| formula | symmetry | system | experimental value | theory | remark | result |
|---|---|---|---|---|---|---|
| V2Fe | P-3m1 | at 2.5 GPa | - | DFT-HSE06 | - | minimum optical phonon frequency ω_min at the Γ point (imaginary modes negative) 266.5 cm^-1 |
| Ba₃MgO | Pm3̄m, No. 221 | -2% biaxial strain parallel to (001) | - | DFT (LDA) | - | minimum optical phonon frequency ω_min at the Γ point (imaginary modes negative) 37.09 cm^-1 |
| Cs4RbCuO2Te | P4/mmm | - | - | DFT-PBEsol | - | minimum optical phonon frequency ω_min at the Γ point (imaginary modes negative) 27.18 cm^-1 |
| ZrTa₃B₄ | Pmm2, No. 25 | - | - | DFT-PBEsol | - | minimum optical phonon frequency ω_min at the Γ point (imaginary modes negative) 121.7 cm^-1; electron-phonon coupling parameter 0.225; electronic MFP λe (T = 300 K) 13.66 nm |
| half-Heusler TiCoSb | F-43m | - | thermal conductivity = 25 W/(m K) (300 K) | DFT-r2SCAN | - | minimum optical phonon frequency ω_min at the Γ point (imaginary modes negative) 237.0 cm^-1; Tr(κL)/3 at 300 K 24.72 W/m-K; direction-averaged lattice contribution to the thermal conductivity at 300 K with every element isotopically pure 25.40 W/m-K |
| GaCl | Cmcm | - | - | r²SCAN+D3(BJ) | doubtful: it relaxed to a cell whose proportions differ from the given one's by over 8% | minimum optical phonon frequency ω_min at the Γ point (imaginary modes negative) 60.14 cm^-1 |
| LaH2I | P-3m1 | +1.8% shear strain between [11-20] and [0001] | - | rVV10 | - | minimum optical phonon frequency ω_min at the Γ point (imaginary modes negative) 36.09 cm^-1 |
| Hg3Mg3S5Te | P3m1 | - | - | DFT-r2SCAN | - | minimum optical phonon frequency ω_min at the Γ point (imaginary modes negative) 10.59 cm^-1 |